Compound & Symmetry & System & Functional & V/N [Å^3/atom] & experiment \\
\hline
Co$_2$IrPd$_2$Si$_5$ & No. 99 & at 3 GPa & DFT (r2SCAN) & 12.2 & - \\
orthorhombic ZnSiN$_2$ & No. 33 & at 5 GPa & DFT (r2SCAN) & 10.0 & - \\
CoNiCu$_2$ & No. 47 & - & EAM (force field) & 11.4 & - \\
IrTe2 & P-3m1 & +0.75% biaxial strain in the (11-20) plane & rev-vdW-DF2 & 26.0 & unstrained IrTe2 (C2): volume = 23.77 Å³/atom (100 K, diffraction) \\
cristobalite-type BPO$_4$ & No. 82 & -0.5% uniaxial strain along [110] & DFT (r2SCAN) & 10.5 & unstrained BPO4 (I-4): volume = 10.38 Å³/atom (diffraction) \\
Ti$_5$RuAlC$_3$ & No. 160 & - & DFT (LDA) & 12.1 & - \\
CaB$_{12}$Si & No. 123 & - & DFT (PBEsol) & 10.0 & - \\
ordered CdS$_{0.5}$Se$_{0.5}$ & No. 115 & -1.5% biaxial strain in the (110) plane & DFT (LDA) & 25.7 & - \\
2H-PbI$_2$ & - & -1.2% biaxial strain in the (0001) plane & PBEsol+D3(BJ) & 37.9 & unstrained PbI2 (P-3m1): volume = 41.79 Å³/atom (diffraction) \\
SiO$_2$ & No. 9 & -1.5% uniaxial strain along [100] & Tersoff (force field) & 15.7 & unstrained SiO2 (Cc): volume = 14.74 Å³/atom (diffraction) \\
Pb$_3$HfSn$_2$O$_9$ & No. 65 & - & DFT (r2SCAN) & 13.7 & - \\
Cr3RuAs4 & P2/m & - & DFT (PBE) & 16.6 & - \\
LaScSi$_2$O$_7$ & No. 5 & +0.8% biaxial strain in the (010) plane & DFT (r2SCAN) & 12.9 & - \\
alpha-Zr & - & - & EAM (force field) & 23.4 & volume = 23.28 Å³/atom (diffraction) \\
ordered Sr$_{0.5}$Ca$_{0.5}$O & No. 166 & -2.4% uniaxial strain along [0001] & MACE-MPA-0 (machine-learned potential) & 15.6 & - \\
VTaSiGe & No. 47 & - & PET-OMAD-S (machine-learned potential) & 14.7 & - \\
CoNiGeSi & Pmm2 & - & DFT (PBEsol) & 11.9 & - \\
HfSe$_2$ & No. 194 & - & r2SCAN+rVV10 & 25.3 & - \\
Cs$_2$HgO$_2$ & No. 139 & +2% biaxial strain in the (001) plane & PET-MAD-S 1.6 (machine-learned potential) & 29.2 & unstrained Cs2HgO2 (I4/mmm): volume = 27.46 Å³/atom (diffraction) \\
Bi$_2$TiFeO$_6$ & No. 38 & - & DFT (PBE) & 15.6 & - \\
Zr$_3$Mo$_2$Si$_3$ & No. 193 & - & DFT (PBE) & 17.1 & - \\
t-Se & - & - & PBEsol+D3 & 23.6 & volume = 27.10 Å³/atom (diffraction) \\
ordered Cs$_{0.5}$K$_{0.5}$Cl & No. 166 & -0.5% biaxial strain in the (0001) plane & DFT (PBE) & 37.7 & - \\
ordered Hf$_{0.25}$Zr$_{0.75}$O$_2$ & No. 115 & - & rSCAN & 11.2 & - \\